Simulation summary

DFT-r2SCAN run on ThTe2 [No. 164] finished: E_f = -1.40 eV/atom
DFT-r2SCAN run on Bi2(SeO3)2(SeO4) [No. 15] finished: E_f = -1.01 eV/atom
r²SCAN+rVV10 run on OsSbS [No. 61] finished: E_f = -0.34 eV/atom
r²SCAN+rVV10 run on InP4O11 [No. 2] finished: E_f = -2.15 eV/atom
DFT-r2SCAN run on LaLu2O3N [No. 62] finished: E_f = -3.14 eV/atom
DFT-PBEsol run on La2Zr4Ti2N9 [No. 12] finished: E_f = -1.66 eV/atom
DFT-r2SCAN run on Pr2O2Te [I4/mmm] finished: E_f = -3.13 eV/atom
r²SCAN+rVV10 run on BiRe2O6 [No. 15] finished: E_f = -1.66 eV/atom
r²SCAN+U run on Ti2Si2O7 [No. 12] finished: E_f = -3.15 eV/atom
DFT-HSE06 run on CdZnO2 [Pna21] finished: E_f = -1.27 eV/atom
DFT-r2SCAN run on HfSi2N4 [P-3m1] finished: E_f = -1.27 eV/atom
DFT-PBEsol run on WMn2Zn [No. 225] finished: E_f = 0.10 eV/atom
DFT-r2SCAN run on NiHf3S6 [No. 157] finished: E_f = -1.62 eV/atom
DFT-r2SCAN run on HfZrCu2GeSi [No. 107] finished: E_f = -0.64 eV/atom
r²SCAN+D4 run on 1T-ZrTe2 finished: E_f = -1.06 eV/atom [expt.: formation enthalpy = -1.016 eV/atom (powder, 298.15 K, fluorine combustion calorimetry)]
r²SCAN+rVV10 run on NaSrSbSe3 [No. 1] finished: E_f = -1.27 eV/atom
r²SCAN+D4 run on ErCl2 [No. 216] finished: E_f = -2.30 eV/atom
r²SCANh run on GdCuHg7Zn7Se8S8 [Cm] finished: E_f = -0.66 eV/atom
r²SCAN+rVV10 run on CsZnScS3 [No. 63] finished: E_f = -1.70 eV/atom
DFT-r2SCAN run on TaNb3Co2Si4 [No. 25] finished: E_f = -0.67 eV/atom
DFT-r2SCAN run on Co8N [No. 225] finished: E_f = 0.08 eV/atom
DFT-r2SCAN run on BaCaGeO4 [No. 62] finished: E_f = -2.75 eV/atom
DFT-r2SCAN run on Sc10Nb6C15 [No. 229] finished: E_f = -0.67 eV/atom
HSE06+D3 run on NaLi3B4C4 [No. 164] finished: E_f = -0.40 eV/atom